First-principles data

PBEsol run on WMo [Cmmm, no. 65], +1% [001] uniaxial strain (remark: without LO-TO splitting) finished: highest Γ-point phonon frequency = 246 1/cm
Stillinger-Weber (force field) run on Cd₂Zn₂Se₃Te [Pmm2, no. 25], shear strain of +3.6% between the [001] and [010] directions (remark: without LO-TO splitting) finished: highest Γ-point phonon frequency = 308 1/cm
MACE-MPA-0 (machine-learned potential) run on K₂TaNbSe₆ [Pmm2, no. 25] (remark: without LO-TO splitting) finished: highest Γ-point phonon frequency = 289 1/cm
PBEsol run on YRuBi [F-43m] (remark: without LO-TO splitting) finished: highest Γ-point phonon frequency = 153 1/cm
MACE-MPA-0 (machine-learned potential) run on Pd₃AuBiSn [P3m1, no. 156] (remark: without LO-TO splitting) finished: highest Γ-point phonon frequency = 131 1/cm
PET-MAD-S 1.6 (machine-learned potential) run on PaIr₃ [Pm3̄m, no. 221], biaxially strained by -1.2% in the (001) plane (remark: without LO-TO splitting) finished: highest Γ-point phonon frequency = 167 1/cm
PET-OMat-S (machine-learned potential) run on HfTi₃AlN₃ [P6̄m2, no. 187] (remark: without LO-TO splitting) finished: highest Γ-point phonon frequency = 578 1/cm
PBEsol run on BaCl₂ [Pnma, no. 62], biaxially strained by -3.6% in the (001) plane (remark: without LO-TO splitting) finished: highest Γ-point phonon frequency = 213 1/cm
LDA run on KTi₂CP [P4mm, no. 99] (remark: without LO-TO splitting) finished: highest Γ-point phonon frequency = 612 1/cm
MACE-MPA-0 (machine-learned potential) run on K₃SbTe₄ [I4̄3m, no. 217] (remark: without LO-TO splitting) finished: highest Γ-point phonon frequency = 180 1/cm
SevenNet-0 (machine-learned potential) run on PNb2VO10 [Pm] (remark: without LO-TO splitting) finished: highest Γ-point phonon frequency = 994 1/cm
SevenNet-0 (machine-learned potential) run on GeSi₃ [P3m1, no. 156], biaxially strained by +2% in the (101̄0) plane (remark: without LO-TO splitting) finished: highest Γ-point phonon frequency = 387 1/cm [experiment: Si0.75Ge0.25 (diamond-type random alloy, Fd-3m): highest zone-centre phonon = 502 cm⁻¹ (film, 300 K, Raman scattering)]